According to HSEsol, the AgNO₃ (001) surface (P2₁2₁2) (20.4 Å film) has a calculated minimum direct band gap of 3.906 eV.
At the r2SCAN+SOC level, the In₂AlN₂As (100) surface (Imm2) (3.7 Å film) shows a calculated minimum direct band gap of 2.198 eV.
At the r²SCAN level, Cd₄ZnS₄Se (R3m) shows a calculated minimum direct band gap of 1.550 eV.
At the rVV10 level, CaSn₂S₅ (Pmmn) shows a calculated minimum direct band gap of 0.884 eV.
At the TASK level, the Hg₃STe₂ (100) surface (I4̄m2) (6.7 Å film) shows a calculated minimum direct band gap of 0.967 eV.
According to HSE12, the InGaN₂ (100) surface (Pmc2₁) (8.3 Å film) has a calculated minimum direct band gap of 2.050 eV. Experiment gives In0.5Ga0.5N (alloy, wurtzite, P63mc) a band gap of 1.75 eV (film, 295 K, optical absorption).
According to GGA-PBEsol, a (110) film of BeSnSb2 (about 11 Å thick (on the ordered crystal's own axes), with P for the outermost Sb) (remark: doubtful: the gap is so narrow that the bands may be crossed or inverted) has a calculated minimum direct band gap of 0.158 eV.
At the HSE level, the (110) surface of Fr2TlAlF6 (Fm-3m) (12.9 Å film) shows a calculated minimum direct band gap of 5.917 eV.
According to HSEsol, the (100) surface of Ca2B2SiO7 (P-421m) (3.5 Å film) has a calculated minimum direct band gap of 5.632 eV.
At the r²SCAN level, the SrCaTi₂O₆ (100) surface (I4̄2m) (8.1 Å film) shows a calculated minimum direct band gap of 2.843 eV.
At the N12 level, the (110) surface of HfZrO4 (I41/amd) (7.1 Å film) shows a calculated minimum direct band gap of 3.325 eV.
At the r2SCAN+rVV10 level, a sheet of YHBrI (P63mc) (4 layers) shows a calculated minimum direct band gap of 3.337 eV.
According to HSE06@PBE, Al₂PN (Cm) has a calculated minimum direct band gap of 3.343 eV.
According to sX-LDA, the LiBaBi (112̄0) surface (P6₃/mmc) (12.4 Å film) has a calculated minimum direct band gap of 0.381 eV.
At the GGA-PBEsol level, the MgZnS₂ (010) surface (Pnma) (5.5 Å film) shows a calculated minimum direct band gap of 2.059 eV.
According to HSE, the (010) surface of Ga2Al3AsSb4 (Cm) (8.6 Å film) has a calculated minimum direct band gap of 1.395 eV.
According to HISS, the KNCO (112̄0) surface (R3m) (12.5 Å film) has a calculated minimum direct band gap of 6.230 eV.
According to HSE, the (10-10) surface of NiAs-type BaO (P63/mmc) (16.2 Å film) has a calculated minimum direct band gap of 1.749 eV. Experiment gives bulk BaO (NaCl type, Fm-3m) a smallest direct gap of 3.98 eV (single crystal, 2 K, direct gap at X point).
At the HSE level, beta-PtO2 (Pnnm) shows a calculated minimum direct band gap of 2.266 eV.
According to HSEsol, the CsRbHOCl (010) surface (Cm) (12.9 Å film) has a calculated minimum direct band gap of 3.498 eV.
At the HISS level, the Y₂SSeH₂ (112̄0) surface (P3̄m1) (5.6 Å film) shows a calculated minimum direct band gap of 3.025 eV.
At the r²SCAN level, the CsRbSb₂S₄ (100) surface (C2) (19.7 Å film) shows a calculated minimum direct band gap of 2.094 eV.
According to GGA-PBEsol, the HgSbTeI (010) surface (Cm) (10.6 Å film) has a calculated minimum direct band gap of 0.758 eV.
At the HSE level, the SrRhO₆I (112̄0) surface (P312) (10.4 Å film) shows a calculated minimum direct band gap of 2.518 eV.
According to HSEsol, the (010) surface of OsTe2 (Pnnm) (16.0 Å film) has a calculated minimum direct band gap of 0.562 eV.
According to HISS+SOC, Ba₂Cu₂Cd₂S₅ (C2/m) has a calculated minimum direct band gap of 2.668 eV. In the lab, it shows a band gap of 2.21 eV (UV-vis diffuse reflectance).
According to r²SCAN, Rb2NaRhF6 (Fm-3m) has a calculated minimum direct band gap of 2.603 eV.
According to HSE, the (10-10) surface of Ag3AuSe2 (R32) (8.4 Å film) has a calculated minimum direct band gap of 1.223 eV. Measurements on bulk Ag3AuSe2 (I4132) find a band gap of 0.9 eV (powder, diffuse reflectance).
At the HSE level, the CaLa₂HfO₆ (010) surface (P2₁/c) (6.0 Å film) shows a calculated minimum direct band gap of 4.456 eV.
According to HISS, Nb₂Sn₃S₇Se₃ (Cm) has a calculated minimum direct band gap of 0.527 eV.
At the HSE12 level, the (001) surface of ZnO2 (Pa-3) (9.8 Å film) shows a calculated minimum direct band gap of 4.583 eV.
At the HISS level, the (001) surface of Ba2PbF6 (Immm) (6.4 Å film) shows a calculated minimum direct band gap of 6.805 eV.